Experiment gives CdF2 (Fm-3m) an electronic permittivity of 2.4 and a refractive index of 1.57 (single crystal, at 1064 nm). We ran PBE+D3(BJ) on fluorite cadmium fluoride and found that its lowest zone-center optical phonon frequency (negative if imaginary) is 208.7 1/cm, its mean electronic dielectric constant ε$_∞$ is 2.845, its long-wavelength refractive index n$_∞$ averaged over polarisation directions is 1.687 and its refractive index difference n$_e$ − n$_o$ is 0.000.

When LaAl3C3 [P63/mmc] is calculated with PET-MAD-S 1.6 (machine-learned potential), the lowest zone-center optical phonon frequency (negative if imaginary) is -94.58 1/cm.

When GeSi$_3$ [C2/m, monoclinic] (at 1 GPa) is calculated with PBEsol, the lowest zone-center optical phonon frequency (negative if imaginary) is 85.96 1/cm.

We ran PBE+D3(BJ) on HfPtS$_2$Se$_2$ [Pm, monoclinic] (-3% uniaxial deformation along [010], cell otherwise fixed) and found that its lowest zone-center optical phonon frequency (negative if imaginary) is 79.72 1/cm.

When hcp zirconium ((0001) in-plane biaxial strain of -3.6%) is calculated with r2SCAN, the lowest zone-center optical phonon frequency (negative if imaginary) is 77.99 1/cm.

When AlB2-type zirconium diboride ([11-20] axis strained uniaxially by +2.4%) is calculated with PBE, the lowest zone-center optical phonon frequency (negative if imaginary) is 432.8 1/cm.

When GeBi$_2$Se$_2$Te$_2$ [Imm2, orthorhombic] is calculated with PET-OMat-S (machine-learned potential), the lowest zone-center optical phonon frequency (negative if imaginary) is -89.48 1/cm.

When Cd$_2$SeS [P-4m2, tetragonal] ([100] axis strained uniaxially by +2%) is calculated with Stillinger-Weber (force field), the lowest zone-center optical phonon frequency (negative if imaginary) is 116.2 1/cm.

We ran PBE on Fe3Sn [Pm-3m] and found that its lowest zone-center optical phonon frequency (negative if imaginary) is 119.9 1/cm.

We ran PBE on wurtzite copper(I) iodide and found that its lowest zone-center optical phonon frequency (negative if imaginary) is 35.95 1/cm.

We ran PBEsol on SnSiO$_4$ [P-6m2, hexagonal] and found that its lowest zone-center optical phonon frequency (negative if imaginary) is -116.6 1/cm, its mean electronic dielectric constant ε$_∞$ is 2.263, its long-wavelength refractive index n$_∞$ averaged over polarisation directions is 1.504 and its refractive index difference n$_e$ − n$_o$ is 0.024.

When PbSi7 [R3m] is calculated with r2SCAN, the lowest zone-center optical phonon frequency (negative if imaginary) is 49.85 1/cm.

When RuFe [Cmmm] is calculated with PET-OMat-S (machine-learned potential), the lowest zone-center optical phonon frequency (negative if imaginary) is 67.91 1/cm.

When BaFI [P4/nmm, tetragonal] (using the BaFBr cell parameters) is calculated with PBEsol, the lowest zone-center optical phonon frequency (negative if imaginary) is 76.13 1/cm, the mean electronic dielectric constant ε$_∞$ is 4.250, the long-wavelength refractive index n$_∞$ averaged over polarisation directions is 2.062 and the refractive index difference n$_e$ − n$_o$ is -0.055.

When W$_4$Se$_5$Te$_3$ [P3m1, trigonal] is calculated with SevenNet-0+D3(BJ) (machine-learned potential), the lowest zone-center optical phonon frequency (negative if imaginary) is 10.02 1/cm.

We ran PBE on Al$_3$As$_2$Sb [I-4m2, tetragonal] ((001) in-plane biaxial strain of -2%) and found that its lowest zone-center optical phonon frequency (negative if imaginary) is 68.71 1/cm.